First-principles data

| Formula | Space group | Functional | Result | observed |
|---|---|---|---|---|
| YBO3 | Cmcm | r2SCAN | dE_g/dP 23.0 meV/GPa; calculated change in band gap per unit volumetric strain -3.98 eV; calculated change in the smallest direct energy gap per unit volumetric strain -4.22 eV; bulk modulus B 173 GPa | YBO3 (monoclinic pseudo-vaterite, C2/c): bulk modulus = 164 GPa (high-pressure powder XRD) |
| C7H5Cl2O2Re | P21/m | r²SCAN+rVV10 | effective mass of electrons 2.00 mₑ | - |
| Hf4Co3Ru | I4/mmm | r2SCAN | compression modulus 163 GPa | - |
| Ag2CuPSe4 | I-4 | r2SCAN | effective mass of electrons 0.12 mₑ | - |
| ZrNBr | Pmmn | r²SCAN+rVV10 | B/G 1.42; longitudinal speed of sound 4.18 km/s; shear wave velocity 2.52 km/s; Debye-averaged speed of sound 2.78 km/s; Debye temp. 298 K; minimum lattice thermal conductivity 0.66 W/(m K) | - |
| Tl2InP2S7 | C2/m | r²SCAN+rVV10 shifted to the HSE06 gap | calculated onset energy in excess of the band gap Eg 0.10 eV; direct absorption edge (α = 10 μm⁻¹) 3.51 eV; direct contribution to the absorption coefficient at 589 nm 0.00 per μm; ideal PCE at 0.5 μm absorber thickness (direct transitions only) 7.4 % | - |
| Y5Nb2O12 | C2/m | r2SCAN | electric field gradient Vzz at Nb -6.46 ×10²¹ V/m²; Nb-site field-gradient asymmetry parameter 0.23; magnitude of CQ(Nb) 50.0 MHz; highest-frequency Nb NQR line 8.30 MHz | - |
| Mg3Pd3Ga2 | Cmcm | r2SCAN | average Bader volume per Mg atom 6.3 Å^3; average Bader volume per Pd atom 26.9 Å^3; average Bader volume per Ga atom 18.3 Å^3 | - |